Simulation summary

1. Rh5InAl4 (P4/mmm, No. 123): r2SCAN meta-GGA bulk modulus 201 GPa
2. Mo3Ni2N (P4132, No. 213): r2SCAN meta-GGA bulk modulus 295 GPa [lab value: bulk modulus 330 GPa (powder, X-ray diffraction in a diamond anvil cell)]
3. HfZr2N4 (Cmcm, No. 63): r2SCAN+rVV10 bulk modulus 244 GPa
4. V4O9 (Pnma, No. 62): r2SCAN+U bulk modulus 117 GPa